Simulation summary

[HSE06] ordered In₀.₂₅Al₀.₂₅Ga₀.₅As₀.₅P₀.₅ (space group Pm): computed electronic band gap = 1.76 eV
[PBE+rVV10L] L12 NiPt₃ (space group Pm-3m), -3.6% biaxial strain in the (110) plane: computed electronic band gap = 0.00 eV
[GW (G0W0 from PBE)] cubic KCdF₃, at 12 GPa: computed electronic band gap = 6.16 eV
[HSE06] ordered CuGa₀.₅Al₀.₅O₂ (space group P-3m1), +2.4% biaxial strain in the (0001) plane, other dimensions held: computed electronic band gap = 2.71 eV [measured: unstrained CuGa0.5Al0.5O2 (alloy, R-3m): band gap = 2.84 eV (optical absorption)]
[LDA] ilmenite-type MnSnO₃ (space group R-3), +3% biaxial strain in the (0001) plane, other dimensions held: computed electronic band gap = 0.00 eV
[PBEsol] ordered Si₀.₂₅Ge₀.₇₅ (space group P-4m2), +3.6% biaxial strain in the (001) plane: computed electronic band gap = 0.00 eV
[GW (G0W0 from PBE)] Zr2Co2PSb (space group R3m), at 4.5 GPa: computed electronic band gap = 1.35 eV
[r2SCAN+rVV10] Pb2TiNbO6 (space group P4/mmm), at 10 GPa: computed electronic band gap = 0.00 eV
[PBEsol] La₅YO₉ (space group R3), +3.6% biaxial strain in the (0001) plane: computed electronic band gap = 3.53 eV
[GW (G0W0 from LDA)] RbBr (space group Pm-3m), on the lattice of CsBr: computed electronic band gap = 5.98 eV [measured: unstrained RbBr (Fm-3m): band gap = 7.5 eV (at an uncertain temperature)]
[B3PW91] Ge2TeSe (space group Pmc21), -3.6% uniaxial strain along [100]: computed electronic band gap = 1.22 eV
[mBJ] Sr₂TiSnO₆ (space group I4/m): computed electronic band gap = 3.76 eV
[RPBE] orthorhombic PdSi: computed electronic band gap = 0.00 eV [measured: band gap = 0 eV (B31, a metal, no gap)]
[PBEsol0] HT-clinoenstatite MgSiO₃, -2% uniaxial strain along [001]: computed electronic band gap = 6.95 eV [measured: unstrained MgSiO3 (enstatite, Pbca): band gap = 8.8 eV (300 K, normal-incidence specular reflectance)]
[HSE06@PBE] ordered Ga₀.₅Al₀.₅N (space group P3m1), -2% uniaxial strain along [1-100]: computed electronic band gap = 3.83 eV
[PBE0+D3(BJ)-ATM] SnO2 (space group I41/amd), on the lattice of TiO2: computed electronic band gap = 5.98 eV [measured: SnO2 (P42/mnm): band gap = 3.5 eV (n-type electrode)]